Simulation summary

rhombohedral Na₂O₆SnTe (space group R3), +1% axial strain in the [0001] direction by r²SCAN → unit-cell parameter a 5.337 Å, c lattice constant 15.96 Å, ρ_calc 4.915 g cm⁻³, nearest-neighbor distance averaged over all atoms 2.028 Å, d_min(Te–first shell) 1.930 Å, maximum first-shell bond length around tellurium 1.956 Å
trigonal ordered Hf₀.₇₅Ti₀.₂₅P (space group P3m1), at 5 GPa by r²SCAN → unit-cell parameter a 3.586 Å, c lattice constant 12.08 Å, ρ_calc 8.727 g cm⁻³, nearest-neighbor distance averaged over all atoms 2.523 Å, d_min(Ti–first shell) 2.426 Å, maximum first-shell bond length around titanium 2.572 Å
rock-salt SSc (space group Fm3̄m) by PBEsol → unit-cell parameter a 5.152 Å, ρ_calc 3.741 g cm⁻³, nearest-neighbor distance averaged over all atoms 2.576 Å, average distance d_avg from Sc to the 6 nearest atoms 2.576 Å; vs measured: a = 5.199 Å (NaCl type, 298 K), density 3.66 g/cm³ (NaCl type, 298 K)
NiAl (space group Imma) by PBEsol → unit-cell parameter a 3.417 Å, lattice parameter b 3.513 Å, c lattice constant 7.900 Å, ρ_calc 6.000 g cm⁻³, nearest-neighbor distance averaged over all atoms 2.451 Å; vs measured: NiAl (Pm-3m): density 5.88 g/cm³
orthorhombic Cd₃Mg₂Te₆Zn (space group C222) by r²SCAN → unit-cell parameter a 6.458 Å, lattice parameter b 19.38 Å, c lattice constant 6.437 Å, ρ_calc 5.016 g cm⁻³, nearest-neighbor distance averaged over all atoms 2.752 Å
rhombohedral BiSbZr₂ (space group R3m), -1.5% axial strain in the [0001] direction by r²SCAN → unit-cell parameter a 4.114 Å, c lattice constant 21.08 Å, ρ_calc 8.275 g cm⁻³, nearest-neighbor distance averaged over all atoms 2.905 Å, d_min(Zr–first shell) 2.854 Å, maximum first-shell bond length around zirconium 3.060 Å
ZnIn2S2Se2 (space group P1) by r²SCAN → unit-cell parameter a 5.601 Å, lattice parameter b 5.646 Å, c lattice constant 6.926 Å, ρ_calc 4.748 g cm⁻³, nearest-neighbor distance averaged over all atoms 2.423 Å, average distance d_avg from Se to the 3 nearest atoms 2.555 Å
tetragonal AgAlHg₂Te₄ (space group I4̄2m), at 1.5 GPa by HSE06 → unit-cell parameter a 6.407 Å, c lattice constant 12.46 Å, ρ_calc 6.794 g cm⁻³, nearest-neighbor distance averaged over all atoms 2.682 Å
chalcopyrite GaLiSe₂ by r²SCAN → unit-cell parameter a 5.872 Å, c lattice constant 10.83 Å, ρ_calc 4.173 g cm⁻³, nearest-neighbor distance averaged over all atoms 2.447 Å; vs measured: a = 5.863, c = 10.732 Å (single crystal, 296 K, single-crystal X-ray diffraction); GaLiSe2 (Pna21): density 4.24 g/cm³ (single crystal, calculated from X-ray cell)
tetragonal AuHg₃Pt₂ (space group P4/mmm), at 3 GPa by r²SCAN → unit-cell parameter a 2.979 Å, c lattice constant 12.07 Å, ρ_calc 18.43 g cm⁻³, nearest-neighbor distance averaged over all atoms 2.887 Å, ⟨d⟩ from the Hg site to its 12 NNs 2.935 Å
brownmillerite Sr2In2O5 (space group Ima2), +1.6% uniaxial strain along [100] by r²SCAN → unit-cell parameter a 16.11 Å, lattice parameter b 6.030 Å, c lattice constant 5.811 Å, ρ_calc 5.704 g cm⁻³, nearest-neighbor distance averaged over all atoms 2.166 Å, d_min(O–first shell) 2.033 Å; vs measured: Sr2In2O5 (Ima2): a = 15.84, b = 6.049, c = 5.81 Å (diffraction, on the paper's own axes)